At the optB88-vdW level, monoclinic MoSnTe₄ [P2/m] shows a bulk modulus of 33 GPa.

According to DFT (PBEsol), orthorhombic WMo₃O₈ [Cmmm] has a formation energy of -2.0 eV/atom.

At the r2SCAN meta-GGA level, cubic CoFe [Pm-3m] shows a density of states within about 0.2 eV of the Fermi level of 0.276 states/eV per atom, a spin polarisation near the Fermi level of -3.20 % and a largest spin moment on one atom of 3.172 μB. When it is measured, the ordered moment is 3.05 μB (ordered CsCl type, for Fe, approximate).

According to DFT (PBE), cubic gallium mononitride has a bulk modulus of 170 GPa. As measured, GaN (wurtzite, P63mc) has a bulk modulus of 187 GPa (high-pressure X-ray diffraction).

At the DFT (PBEsol) level, trigonal Al₂GaP₂As [P3m1] shows a volume of 21 Å³/atom.

At the HSE06 hybrid DFT level, monoclinic Ru₂GeSi [P2₁] (uniaxial [010] strain of +1.5%) (remark: doubtful: the step to a band edge, which was taken from another method's bands, may not hold here) shows a theoretical smallest direct gap of 0.668 eV. When unstrained RuSi0.5Ge0.5 (alloy, P213) is measured, the band gap is 0.2 eV (electrical transport).

According to RPBE, wurtzite carborundum has a theoretical band gap of 2.6 eV. Experiment gives it a band gap of 3.3 eV (2H).

At the DFT-LDA level, monoclinic GaInAsSb [C2/m] shows a volume of 22 Å³/atom.